crystal & space group & system & theory & calculated band gap [eV] & lab value \\
\hline
Ni$_2$GeSi & P2$_1$/m, no. 11 & lattice parameters set to Pt$_2$GeSi values & DFT (PBE) & 0.0 & - \\
Si5GeN8 & Cc & +2.25% shear strain between [001] and [010] & HSE06@PBE & 5.6 & - \\
GeBi$_3$SbSe$_7$ & P3m1, no. 156 & - & r2SCAN meta-GGA & 0.5 & - \\
Na$_4$BrCl$_3$ & Pm-3m, no. 221 & (001) biaxial strain, ε = +1.5% & HSE06@PBE & 6.0 & - \\
RbMgScN$_2$ & P-4m2, no. 115 & - & B3LYP & 2.6 & - \\
GeSi$_2$O$_6$ & C222, no. 21 & lattice parameters set to SnSi$_2$O$_6$ values & GLLB-SC & 6.4 & - \\
Ba3Ti2SnO9 & Amm2 & - & r²SCAN+rVV10 & 2.7 & - \\
SnSiO$_4$ & Cmmm, no. 65 & (010) biaxial strain, ε = +1.5% & r2SCAN meta-GGA & 2.7 & - \\
PdPtSe$_2$ & R3m, no. 160 & lattice parameters set to PdPtTe$_2$ values & optB88-vdW & 0.0 & - \\
galena (PbS) & Fm-3m & - & HSE06 hybrid DFT & 0.8 & band gap 0.41 eV (powder, diffuse reflectance) \\
GeSi$_3$C$_3$Sn & P3m1, no. 156 & biaxially strained by +2.4% in the (11-20) plane, cell otherwise fixed & GFN1-xTB (tight binding) & 0.0 & - \\
NiZnSn2 & P-3m1 & - & MS2 & 0.0 & - \\
KLaSn2O6 & P4/mmm & +1% biaxial strain in the (110) plane & HSE06@PBE & 3.4 & - \\
GeSc$_2$TeS$_3$ & Imm2, no. 44 & (001) biaxial strain, ε = +2.4% & DFT-LDA & 0.0 & - \\
Na$_3$BiO$_4$ & I-42m, no. 121 & - & DFT (PBE) & 1.5 & Na3BiO4 (monoclinic, P2/c): band gap 2.61 eV (powder) \\
In2Si2O7 & C2/m & - & GW (G₀W₀@PBE) & 5.0 & - \\
WMoS$_4$ & P-6m2, no. 187 & (0001) biaxial strain, ε = -3% & mBJ & 1.1 & unstrained WMoS4 (alloy, P63/mmc): band gap 1.4 eV (photoluminescence at ambient conditions) \\
distrontium nitride & R-3m, no. 166 & +1.6% [0001] uniaxial strain & LDA (VWN) & 0.0 & - \\
cubic lead titanium oxide & - & - & GW (G₀W₀@PBE) & 3.1 & - \\
LiPt$_4$Au$_2$Cd & Pmmm, no. 47 & (001) biaxial strain, ε = -1.2% & DFT (PBE) & 0.0 & - \\
zinc-blende ZnS & F-43m, no. 216 & - & GW (G₀W₀@PBE) & 3.3 & band gap 3.84 eV (β, zincblende) \\
Zr$_3$Ge$_3$N$_8$ & R3, no. 146 & - & DFT (PBEsol) & 1.1 & - \\
cubic Laves phase SrIr$_2$ & - & (001) biaxial strain, ε = +1% & PW91 & 0.0 & unstrained SrIr2 (Laves, Fd-3m): band gap 0 eV (a metal, no gap) \\
Hf$_3$ZrN$_4$ & Cmmm, no. 65 & (001) biaxial strain, ε = +0.75% & DFT (PBEsol) & 0.0 & - \\